GeBiSbTe4 (I-4m2) | PBE | formation energy: -0.03 eV/atom
Ni3Cu3Sn2 (Amm2), -2.4% biaxial strain in the (100) plane | PBE | computed band gap: 0.00 eV
MgZnO2 (P3m1), +2.4% uniaxial strain along [0001] | GW (G₀W₀@PBE) | computed smallest direct gap: 3.329 eV [observed: MgZnO2 (alloy, P63mc): band gap 4.5 eV (film)]
Hf3VCN3 (I4mm) | r2SCAN (remark: doubtful: it includes the strain energy of another functional's geometry) | formation energy: -1.61 eV/atom
trigonal SnPBr (P3m1, trigonal), at 2 GPa | r²SCAN+rVV10 | volume: 25.2 Å³/atom
hexagonal WMoS4 (P-6m2, hexagonal), +5.4% shear strain between [1-100] and [0001] | LDA | hole mass (harmonic mean over directions): 0.686 m_e | energy relative to the unstrained cell: 2.950 meV/atom | shear stress: 0.839 GPa
rhombohedral indium(II) selenide (R3m, rhombohedral) | PBE+D3(BJ) | volume: 29.0 Å³/atom
rhombohedral Al2SeS (R3m, rhombohedral) | PET-OMat-S+D3(BJ) (machine-learned potential) | formation energy: -0.77 eV/atom
monoclinic Pb2Sn4S3Se3 (P2/m, monoclinic) | PBEsol | formation energy: -0.47 eV/atom
rhombohedral Mo4S7Se (R3m, rhombohedral) | PBEsol | density of states within about 0.4 eV of the Fermi level: 0.605 states/eV per atom
rhombohedral diindium trisulfide (R-3m, rhombohedral), +2% uniaxial strain along [1-100] | r²SCAN+rVV10 | computed smallest direct gap: 1.307 eV [observed: unstrained In2S3 (β, I41/amd): smallest direct gap 2.0 eV (300 K, optical)]
indium(II) sulfide, nanosheet | PBEsol | electron affinity: 3.74 eV
trigonal SiGe (P-3m1, trigonal) | r2SCAN | density: 3.929 g/cm³ | mean distance to the nearest neighbour: 2.383 Å | lattice constant a: 3.912 Å | lattice constant c: 12.85 Å | mean distance from the Si site to its 4 nearest neighbours: 2.393 Å
rhombohedral SnGeSi3 (R3m, rhombohedral), +2% biaxial strain in the (0001) plane | PBE | density of states within about 0.2 eV of the Fermi level: 0.033 states/eV per atom | energy relative to the unstrained cell: 8.887 meV/atom | mean in-plane stress, positive in tension: 2.859 GPa
tetragonal SrPbZrTiO6 (P4mm, tetragonal) | PBE | computed band gap: 1.86 eV
rhombohedral Al2NP (R3m, rhombohedral), -1.5% uniaxial strain along [0001] | PET-OMat-S+D3(BJ) (machine-learned potential) | lowest optical phonon at the zone centre (negative if imaginary): 148.2 cm⁻¹
tetragonal In2GaAlP4 (P-4m2, tetragonal), +1% biaxial strain in the (001) plane, other dimensions held | GW (G₀W₀@PBE) | computed smallest direct gap: 1.835 eV
orthorhombic PdNiSi2 (Pmn21, orthorhombic) | PET-MAD-S 1.6 (machine-learned potential) | volume: 13.4 Å³/atom
Na3SbS4 (I-43m), -1% uniaxial strain along [111] | MACE-MPA-0+D3(BJ) (machine-learned potential) | energy relative to the unstrained cell: 0.129 meV/atom | uniaxial stress, positive in tension: -0.194 GPa
beta-Si3N4 (P63/m) | r²SCAN+D4 | volume: 10.3 Å³/atom [observed: volume 10.40 Å³/atom (295 K, diffraction)]
La4S5O (Cm), -3.6% biaxial strain in the (001) plane | SevenNet-0+D3(BJ) (machine-learned potential) | volume: 24.3 Å³/atom
monoclinic Sn3Ge4Si3 (Cm, monoclinic) | GFN1-xTB (tight binding) | bulk modulus: 64 GPa
SnSiO4 (C2/m), +2% biaxial strain in the (100) plane | LDA (remark: doubtful) | hole mass (harmonic mean over directions): 2.340 m_e
tetragonal WMoO6 (P4/mmm, tetragonal), at 16 GPa | vdW-DF-cx | computed band gap: 0.00 eV
orthorhombic aluminum orthoniobate (Pnc2, orthorhombic) | PBE | volume: 10.4 Å³/atom
Ca2CdGe (Fmmm), +2% uniaxial strain along [001], other dimensions held | PBE | mean distance to the nearest neighbour: 3.198 Å | shortest distance from Ge to its first shell of neighbours: 3.224 Å | longest distance from Ge to its first shell of neighbours: 3.337 Å
trigonal In6PAs2Sb3 (P3m1, trigonal) | PBE | formation energy: -0.15 eV/atom
tetragonal Ba2Mn2OSe2F2 (I4/mmm, tetragonal), spins alternating (101) planes | PBE | magnetic moment: 0.00 μB/atom
VReS4, nanosheet | PBEsol+SOC | electron affinity: 4.62 eV
ZnGeN2 (R3m), +1.6% biaxial strain in the (0001) plane, other dimensions held | PET-MAD-S 1.6 (machine-learned potential) (remark: without LO-TO splitting) | highest zone-center phonon: 783 cm-1 [observed: unstrained ZnGeN2 (Pna21): highest zone-centre phonon 785.9 cm⁻¹ (single crystal, polarized micro-Raman)]
ThIr2 (Fd-3m) | PBEsol | formation energy: -0.80 eV/atom [observed: formation enthalpy -234 kJ/mol (high-temperature direct synthesis calorimetry)]
orthorhombic RuFe (Cmmm, orthorhombic), at 8 GPa | PBE | magnetic moment: 1.56 μB/atom